Computed values

r2SCAN+D3(BJ) run on SnO2 (P-3m1, no. 164), freestanding sheet, 1 layer thick finished: computed band gap = 3.16 eV [expt.: bulk SnO2 (tetragonal, P42/mnm): band gap 3.6 eV]
PBE run on TaNbVC2N (Pm, no. 6) (remark: doubtful: it includes the strain energy of another functional's geometry) finished: formation energy = -0.36 eV per atom
PBE+D3(BJ) run on Hf3ZrS4Se4 (P3m1, no. 156) finished: volume = 23.0 Å³ per atom
PBEsol run on CoRu (R-3m, no. 166), (11-20) surface, 7.7 Å thin film finished: density of states within about 0.2 eV of the Fermi level = 1.503 states/eV per atom, spin polarisation near the Fermi level = -6.59 %, largest spin moment on one atom = 1.455 μB
r2SCAN+D3(BJ)-ATM run on rhombohedral Bi (R-3m, no. 166) finished: volume = 35.8 Å³ per atom [expt.: volume 35.39 Å³/atom (diffraction)]
PBE run on ordered Zr0.25Ti0.75O2 (C2/m, no. 12) finished: lattice constant a = 9.386 Å, lattice constant b = 6.103 Å, lattice constant c = 4.717 Å, density = 4.460 g/cm³, mean distance to the nearest neighbour = 1.977 Å, β of the conventional cell = 90.54 °
revTPSS run on SnHfO4 (I4_1md, no. 109) finished: computed band gap = 2.47 eV
PBE run on ordered AlP0.4As0.6 (Cm, no. 8), (010) surface, 7.9 Å thin film finished: electron affinity = 4.22 eV
PBE run on Ga3Al3P2As4 (P3m1), Sn substituting for Al (next to 1 As and 3 P), 1 in 9 (remark: doubtful: it includes the strain energy of another functional's geometry) finished: substitution energy = 1.60 eV
MACE-MPA-0 (machine-learned potential) run on MnNbP2 (P-3m1, no. 164) finished: formation energy = -0.75 eV per atom
r2SCAN run on SnSiO4 (P-421m), (100) surface, 4.5 Å film finished: electron affinity = 4.91 eV
HSE06@PBE run on Ta2O5 (Cmmm, no. 65), (010) surface, 19.7 Å thin film finished: electron affinity = 4.07 eV [expt.: Ta2O5 (phase not stated): electron affinity 3.3 eV]